[r²SCAN] In₂OTi₆ in C2/m, monoclinic: bulk modulus = 118 GPa
[r²SCAN] B₁₂Zr in Fm3̄m, cubic: bulk modulus = 239 GPa [expt.: bulk modulus = 234 GPa (from elastic constants measured at low temperature)]
[r2SCAN+rVV10] SSc₃ in Cmcm, orthorhombic (remark: the magnetic order is undecided): largest atomic moment = 0.19 μB, magnetisation = 0.00 T, size of the spin polarisation at Fermi level = 0.00 %, lead of parallel spins over the best other order = -4 meV per magnetic atom
[r²SCAN] Al₂La₂Pd₃ in Cmcm, orthorhombic, (021) face: work function = 3.22 eV
[r²SCAN] Fe₄Si₇Ta₄ in I4/mmm, tetragonal, (211) face: surface energy = 2.32 J/m²
[r2SCAN+U] BaO₅Sr₄ in C2/m, monoclinic: volume = 18.0 Å³ per atom
[r²SCAN] Ca2FeIrO6 in P21/c: mass that the first step gives off as O2 = 1.3 %
[r²SCAN] Sr3AlO in Pm-3m: volume = 27.6 Å³ per atom
[r²SCAN] Cl₂Li₄O in I4/mmm, tetragonal: density = 2.06 g/cm³, energy above competing phases = 14 meV/atom, cohesive energy = 3.70 eV/atom
[r²SCAN] Na2Sn(SeO4)2 in R-3m: energy of formation = -1.20 eV per atom
[the study of a defect in HSE06 (with r2SCAN+rVV10's lattice and size correction)] arsenolite (As₄O₆), germanium on the arsenic site: defect's donor level by HSE06, below the conduction-band bottom = 4.69 eV, defect's acceptor level by HSE06, above the valence-band top = 2.57 eV, defect's deepest level by HSE06, from the nearer band edge = 2.57 eV
[the study of a defect in HSE06 (in r2SCAN's lattice)] Hf₃O₈Zr in P1̄, triclinic, niobium on the hafnium site: defect's acceptor level by HSE06, above the valence-band top = 4.29 eV, defect's deepest level by HSE06, from the nearer band edge = 1.98 eV, dopant donor level below the conduction-band bottom, by HSE06 = 1.98 eV